First-principles data

| formula | symmetry | case | measured | method | remark | result |
|---|---|---|---|---|---|---|
| Mn3Sn | Pm-3m | - | Mn3Sn (P63/mmc): volume 15.77 Å³/atom (diffraction) | r2SCAN | not the ground state | cell volume per atom 16.7 A^3/atom |
| CS2 | Pbcn | under 6 GPa pressure | - | r2SCAN+rVV10 | - | hole eff. mass (directional harmonic avg.) 0.626 mₑ |
| CaBiSe2Br | C2/m | -0.75% equibiaxial strain in (001) | - | N12 | - | m_e* 0.30 mₑ |
| LuCuO3 (lutetium copper oxide) | Pbcm | - | - | HSE06 | - | calculated minimum vertical band gap 2.615 eV; median optical excitation energy 4.873 eV |
| C50H60N4S2 | P-1 | under 4 GPa pressure | - | PET-OMat-S+D3(BJ) (machine-learned potential) | - | wavenumber of the lowest-lying optical phonon at the Brillouin zone centre (negative if imaginary) 43.71 cm^-1 |
| Re5Ga | Cmmm | - | - | SevenNet-l3i5 (machine-learned potential) | - | formation energy per atom 0.15 eV atom⁻¹ |
| CuMnO2 (copper manganese oxide) | P-1 | - | ordered moment 3.05 μB (triclinic, magnetically ordered, powder, for Mn, earlier neutron diffraction) | PBE0 | - | maximum local spin moment 3.741 μB |
| PbZn4S3Se2 | Imm2 | - | - | PBEsol | - | calculated band gap E_g 1.01 eV |
| Nb3Si2 (niobium silicide) | P4/mbm | -0.8% equibiaxial strain in (100) | - | MS1 | - | near-Fermi-level density of states (DOS, window half-width ≈ 0.2 eV) 0.637 states/eV per atom |
| Mg-Zr-Mn compound Mg2Zr2Mn | I4/mmm | uniaxial strain ∥ [110]: -2% | - | r2SCAN | - | cell volume per atom 20.3 A^3/atom |
| Ti-Nb-Mo compound TiNb2Mo4 | R3m | - | - | HSE06 | - | calculated band gap E_g 0.00 eV |
| W2SSe2Te | P3m1 | +0.8% biaxial strain in the (0001) plane | - | HSEsol | - | calculated minimum vertical band gap 1.168 eV |
| HfZrNb2O8 (hafnium zirconium niobium oxide) | Cm | - | - | r2SCAN | - | formation energy per atom -3.27 eV atom⁻¹ |
| PbAs2O6 | P-31m | on the lattice of PbV2O6 | - | PBEsol | - | calculated band gap E_g 1.80 eV |
| Y-Ni compound YNi | P63/mmc | - | - | r2SCAN | doubtful | average Fermi velocity 4.591 10⁵ m/s |
| Zr3TaSi2 (zirconium tantalum silicide) | P-3m1 | - | - | PBEsol | - | formation energy per atom -0.56 eV atom⁻¹ |
| Zr-Al-In compound Zr4AlIn | Cm | - | - | r2SCAN | - | formation energy per atom -0.37 eV atom⁻¹ |
| Lu-Pt compound LuPt5 | P6/mmm | - | - | vdW-DF-cx | - | formation energy per atom -0.56 eV atom⁻¹ |
| Rb2MnBr4 | Fmmm | - | - | optPBE-vdW | - | maximum local spin moment 4.319 μB |
| CsTaCl6 (cesium tantalum chloride) | C2/m | - | - | PBEsol | - | m_e* 1.54 mₑ |
| K2BaIrO5 (potassium barium iridium oxide) | Immm | - | - | PBEsol | - | formation energy per atom -1.59 eV atom⁻¹ |
| hexagonal TaB2 | - | - | - | vdW-DF-C09 | - | near-Fermi-level density of states (DOS, window half-width ≈ 0.2 eV) 0.329 states/eV per atom; average Fermi velocity 8.813 10⁵ m/s |
| NaHSe | Ama2 | - | - | HSE06+D3(BJ) | - | m_e* 0.32 mₑ |
| Ga4Al3As7 (gallium aluminum arsenide) | R3 | - | - | LAK | doubtful: it includes the strain energy of another functional's geometry | formation energy per atom -0.52 eV atom⁻¹ |
| Cu5S4Te | I-4 | - | - | PBEsol | - | cell volume per atom 18.1 A^3/atom |
| WSBr4 | P-1 | under 1 GPa pressure | - | LDA | - | m_e* 2.67 mₑ |
| Ba4SrTe5 (barium strontium telluride) | R-3m | - | - | r2SCAN | - | m_e* 0.38 mₑ |
| Rh-Ag-Cu compound Rh3Ag2Cu2 | I4mm | - | - | SevenNet-0 (machine-learned potential) | - | G_VRH 41.38 GPa; VRH Young's modulus 113.1 GPa; C11 219.5 GPa; C12 103.4 GPa; C13 121.2 GPa; C33 155.7 GPa |
| In2Ga5N5Sb2 | R3m | - | - | SevenNet-0 (machine-learned potential) | - | formation energy per atom -0.08 eV atom⁻¹ |
| Fe-Cu compound Fe3Cu4 | R3 | - | - | r2SCAN | - | formation energy per atom 0.16 eV atom⁻¹ |
| antiperovskite Ti3AlN | - | +3% equibiaxial strain in (111) | unstrained Ti3AlN (Pm-3m): a = 4.112 Å (powder) | r2SCAN | - | lattice constant a 4.160 Å; density ρ 4.268 g cm⁻³; average nearest-neighbor distance ⟨d_NN⟩ 2.241 Å; distance from nitrogen to the closest atom in its first coordination shell 2.080 Å; distance from nitrogen to the furthest atom in its first coordination sphere 2.080 Å; strain component in the direction normal to (111) -2.961 % |
| Ca-Cr-Rh compound CaCrRh2 | P4/mmm | under 9 GPa pressure | - | OFR2 | - | net magnetization 0.55 μ_B/atom |